## hexagonal NbTa₂N₃ [P-62m, #189]
r2SCAN results
formation energy: -1.38 eV atom⁻¹

## half-Heusler NiMnSb [F-43m], at 20 GPa
PBEsol results
lattice parameter along the a axis: 5.592 Å
mass density: 8.939 g/cm³
average distance from each atom to its closest neighbor: 2.422 Å
shortest Mn–neighbor distance in the first coordination shell: 2.422 Å
longest center-to-vertex distance in the Mn coordination polyhedron: 2.422 Å
ΔV/V0: -11.26 %
experimental value: NiMnSb (F-43m) at ambient pressure: a = 5.93 Å (single crystal); NiMnSb (C1_b half-Heusler, F-43m) at ambient pressure: density = 7530 kg/m³, or 7.53 g/cm³

## rhombohedral AlScP₂ [R-3m, #166]
PET-OMAD-S (machine-learned potential) results
shear modulus (VRH average): 50.85 GPa
E_Hill: 131.1 GPa
c11: 176.5 GPa
c12: 63.62 GPa
c13: 70.72 GPa
c33: 170.9 GPa

## trigonal Ti₂HfO₆ [P-3m1, #164]
PBE results
formation energy: -2.93 eV atom⁻¹

## tetragonal ZrAl₂PbO₆ [P4/mmm, #123]
PBE0@PBE results
calculated direct gap Eg,dir: 4.748 eV

## MnP-type PtGe
LDA results
lattice parameter along the a axis: 5.714 Å
lattice parameter b: 3.682 Å
cell parameter along the c axis: 6.058 Å
mass density: 13.95 g/cm³
average distance from each atom to its closest neighbor: 2.475 Å
shortest Ge–neighbor distance in the first coordination shell: 2.475 Å
experimental value: a = 5.719, b = 3.697, c = 6.084 Å (diffraction, on the paper's own axes)

## zinc-blende AlP
r2SCAN results
remark: without LO-TO splitting
ω_max(Γ): 439 cm⁻¹
experimental value: zone-centre TO phonon = 439.4 cm⁻¹ (zincblende, single crystal)

## cubic NiPd [Fd-3m, #227]
PBE results
calculated band gap: 0.00 eV